First-principles data

compound & space group & experiment & theory & remark & average volume per atom [Å³ per atom] \\
\hline
AlB2-type TaB$_2$ & - & volume 8.81 Å³/atom (diffraction) & MS2 & - & 9.0 \\
Ba$_3$Cr$_2$O$_8$ (barium chromium oxide) & R-3m & volume 15.74 Å³/atom (diffraction) & DFT-LDA & - & 14.6 \\
GaInO$_3$ II & - & volume 11.42 Å³/atom (diffraction) & vdW-DF3-opt2 & - & 11.7 \\
intermetallic Li$_3$Al$_2$ & R-3m & - & PBE+D3 & - & 15.1 \\
Ag$_5$IO$_6$ & R-3c & volume 13.63 Å³/atom (diffraction) & DFT-LDA & - & 12.8 \\
pyrite-type NiS2 & Pa-3 & volume 15.24 Å³/atom (135 K, diffraction) & r2SCAN-L & - & 15.4 \\
CaB$_4$O$_7$ & P2$_1$/c & - & HSEsol & - & 9.7 \\
RhSb$_3$ (rhodium antimonide) & Im-3 & volume 24.59 Å³/atom (diffraction) & rVV10 & - & 26.6 \\
BaFe12O19 & P63/mmc & volume 10.75 Å³/atom (diffraction) & r2SCANh & - & 10.8 \\
K2SiO3 & P21/c & volume 16.80 Å³/atom (diffraction) & B3LYP & it relaxed far from the starting structure & 17.7 \\
intermetallic Pd$_2$In$_3$ & P-3m1 & - & HSE06 hybrid DFT & - & 20.1 \\
Pd2HfIn & Fm-3m & - & DFT (PBEsol) & - & 17.2 \\